Task: estimate the r2SCAN meta-GGA result for Li3Be3As2P (Cmme).
Answer: mean atomic volume 14.0 Å^3/atom

Task: estimate the DFT (PBEsol) result for TaReN2 (P-6m2).
Answer: mean atomic volume 10.3 Å^3/atom

Q: What does r2SCAN+rVV10 give for CsAu3SnSi2Te6 (P3)?
A: The mean atomic volume is 33.7 Å^3/atom.

Q: What does r2SCAN meta-GGA give for Al2SnO5 (P2/m)?
A: The mean atomic volume is 13.1 Å^3/atom.

Task: estimate the r2SCAN meta-GGA result for Ti3NbN4 (P63/mmc).
Answer: mean atomic volume 9.8 Å^3/atom

Q: What does HSE06 hybrid DFT give for Mg2BeP2 (P3m1)?
A: The mean atomic volume is 17.7 Å^3/atom.

In the lab, MoO3 (Pnma) shows a volume of 12.69 Å³/atom (diffraction).
Q: What does r2SCAN+U give for MoO3 (molybdenum trioxide) (I23)?
A: The mean atomic volume is 13.4 Å^3/atom.

Measurements on Na2ZnGeO4 (Pc) find a volume of 13.26 Å³/atom (diffraction).
Task: estimate the HSE06 hybrid DFT result for Na2ZnGeO4 (Pmn21).
Answer: mean atomic volume 13.3 Å^3/atom

In experiments on NaNbSe2 (P63/mmc), the volume is 20.10 Å³/atom (diffraction).
Q: What does r2SCAN+rVV10 give for NaNbSe2 (P63/mmc)?
A: The mean atomic volume is 20.1 Å^3/atom.

Q: What does DFT (PBEsol) give for Zn2ZrTiN4 (P3m1)?
A: The mean atomic volume is 11.3 Å^3/atom.

Q: What does r2SCAN meta-GGA give for Be3Mo2N4 (P-6m2)?
A: The mean atomic volume is 8.3 Å^3/atom.

Task: estimate the r2SCAN meta-GGA result for ScMg4Hf3Ir8 (Pm-3m).
Answer: mean atomic volume 15.9 Å^3/atom

Q: What does r2SCAN+rVV10 give for AgMgBeAlTe4 (I-4)?
A: The mean atomic volume is 28.8 Å^3/atom.

Q: What does r2SCAN+rVV10 give for InGeI3 (R3c)?
A: The mean atomic volume is 39.8 Å^3/atom.

Q: What does r2SCAN meta-GGA give for Zn3WN4 (Pmn21)?
A: The mean atomic volume is 12.2 Å^3/atom.

Task: estimate the r2SCAN meta-GGA result for CsTaW2N6 (I41/a).
Answer: mean atomic volume 21.5 Å^3/atom